crystal; space group; system; theory; result; observed
tetragonal BaMg3La2; P4/mmm, No. 123; -; PET-MAD-S 1.6 (machine-learned potential); B0 25 GPa; -
orthorhombic GeS; Pnma; sheet, 2 layers; r²SCAN+rVV10; IP 5.07 eV; GeS (orthorhombic layered, Pnma): ionisation energy 5.74 eV (XPS)